Calculated properties

r²SCAN gives the 193Ir Mössbauer spectrum of RhIrZnGe in F-43m a δ(Ir) relative to metallic Ir of -1.18 mm/s and an Ir Mössbauer ΔEQ of 0.00 mm/s.
r²SCAN predicts that trigonal RhK₂F₆ in P3̄m1, No. 164 has a Bader volume averaged over K sites of 18.2 Å³, a Bader volume averaged over Rh sites of 10.3 Å³ and a Bader volume averaged over F sites of 13.9 Å³.
r²SCAN+rVV10 predicts that triclinic C₁₂H₁₂N₆O₄ in P1̄, No. 2 has a modulus of elasticity in shear of 5.9 GPa, an elastic modulus (E) of 15.6 GPa, a Poisson's coefficient ν of 0.32, a volumetric mass density of 1.55 g/cc, a bulk modulus B of 12.8 GPa and a universal anisotropy index (5G_V/GR + KV/KR − 6) of 3.3.
r²SCAN gives cubic Ru₂Ag₂O₇ in Fd3̄m, No. 227 a magnetic moment per atom of 0.15 μB per atom.
r²SCAN+rVV10 predicts that trigonal Ra₂OBrF in P3m1, No. 156 has a ΔEf of -3.06 eV/atom.
r²SCAN gives orthorhombic HgNi₂Gd in Pmma, No. 51 a first-neighbor distance r(Ni–Ni) of 2.45 Å, a nearest-neighbour Gd–Ni distance of 2.64 Å and a nearest-neighbour Ni–Hg distance of 2.69 Å.
r²SCAN gives monoclinic Fe₂Tb₂Si₂C in C2/m, No. 12 a second-order elastic constant C44 of 101 GPa, a second-order elastic constant C55 of 66.0 GPa, a second-order elastic constant C66 of 76.6 GPa, a second-order elastic constant C15 of 15.7 GPa, a second-order elastic constant C25 of 3.6 GPa and a second-order elastic constant C35 of -25.3 GPa.
r²SCAN gives alpha-AlLiH₄ a modulus of elasticity in shear of 10.5 GPa, an elastic modulus (E) of 25.6 GPa, a Poisson's coefficient ν of 0.22, a volumetric mass density of 0.94 g/cc, a bulk modulus B of 14.7 GPa and a universal anisotropy index (5G_V/GR + KV/KR − 6) of 0.32. In experiments on it, the density is 0.917 g/cm³ (monoclinic).
r²SCAN gives trigonal HoLi₃Sb₂ in P3̄m1, No. 164 a Ho 5d electron count per atom (filled states) of 2.0, a Sb 5s electron count per atom (filled states) of 1.6, a band center ε_5s − EF of occupied Sb states of -9.55 eV, a Sb 5p electron count per atom (filled states) of 4.4 and a band center ε_5p − EF of occupied Sb states of -2.68 eV.
r²SCAN gives monoclinic ReY₃O₈ in P2₁/c, No. 14 a ΔEf of -3.13 eV/atom.
r²SCAN gives monoclinic MoSm₂O₆ a Sm 5d electron count per atom (filled states) of 1.2, an occupied Sm 5d band center relative to the valence band maximum of -2.80 eV, a Mo 4d electron count per atom (filled states) of 3.3, an occupied Mo 4d band center relative to the valence band maximum of -4.97 eV, an O 2p electron count per atom (filled states) of 4.8 and an occupied O 2p band center relative to the valence band maximum of -2.62 eV.
HSE gives tetragonal Ag₂SO₄ in I4̄2m, No. 121 a theoretical smallest direct gap of 3.66 eV and a theoretical band gap with SOC of 2.60 eV. As measured, Ag2SO4 (Fddd) has an optical gap of 3.86 eV (at room temperature, by diffuse reflectance, on a polycrystalline sample).
r²SCAN predicts that Mg2AgZn3 in R-3m has a Bader volume averaged over Mg sites of 6.8 Å³, a Bader volume averaged over Ag sites of 26.0 Å³ and a Bader volume averaged over Zn sites of 20.1 Å³.
r²SCAN gives hexagonal InPtNd in P6̄2m, No. 189 a principal component of the electric field gradient at the indium site of -0.82 ×10²¹ V/m², an EFG asymmetry (In) of 0.47, a size of the In NMR quadrupolar coupling CQ of 15.2 MHz and a highest In NQR frequency of 2.49 MHz.
r²SCAN predicts that HfNb2Mn3 in P4/mmm has a V/N of 14.6 Å^3/atom.
r²SCAN+U+rVV10 gives rhombohedral VNaK₂I₆ in R3̄, No. 148 a ΔEf of -1.16 eV/atom.
r²SCAN predicts that monoclinic IrScO₄ in P2₁/c, No. 14 has a bulk modulus B0 of 193 GPa.
r²SCAN predicts that Pd6Pt2Sb in Immm has a principal component of the electric field gradient at the antimony site of 5.26 ×10²¹ V/m², an EFG asymmetry (Sb) of 0.33, a size of the Sb NMR quadrupolar coupling CQ of 69.1 MHz and a highest Sb NQR frequency of 20.3 MHz.
r²SCAN predicts that Ca2LaCu2Zn2Si4 in Immm has a Zn 3d electron count per atom (filled states) of 10, a band center ε_3d − EF of occupied Zn states of -7.69 eV, a Si 3p electron count per atom (filled states) of 3.7 and a band center ε_3p − EF of occupied Si states of -2.63 eV.
r²SCAN+rVV10 gives monoclinic C₃₆H₃₈N₄O₂ in C2, No. 5 an energy spacing of the two uppermost valence bands of 0.09 eV.
r²SCAN predicts that NaBaP3O9·3H2O in P-1 has a Bader volume averaged over Na sites of 8.7 Å³, a Bader volume averaged over Ba sites of 24.1 Å³, a Bader volume averaged over H sites of 2.2 Å³, a Bader volume averaged over P sites of 3.0 Å³ and a Bader volume averaged over O sites of 17.5 Å³.
r²SCAN+rVV10 gives tetragonal Ca₂BrClF₂ in P4mm, No. 99 a me* (DOS) of 0.72 m_e, an effective density of states at the conduction band edge at 300 K of 1.5e+19 cm^-3, an energy separation to the next conduction band of 0.43 eV, a mh of 6.5 m_e, a valence-band density-of-states effective mass of 15 m_e and an effective density of states in the valence band at 300 K of 1.5e+21 cm^-3.
r²SCAN+rVV10 predicts that monoclinic Sn₃SeS₃ in P2₁/m, No. 11 has a second-order elastic constant C46 of 4.1 GPa.
r²SCAN+U shifted to the HSE06 gap gives cubic PdNiTl₂Cl₆ in Fm3̄m, No. 225 a 589 nm absorption coefficient due to k-conserving transitions of 0.39 per μm and a maximum theoretical PV efficiency for a 0.5-micrometer-thick absorber (direct absorption only) of 10.6 %.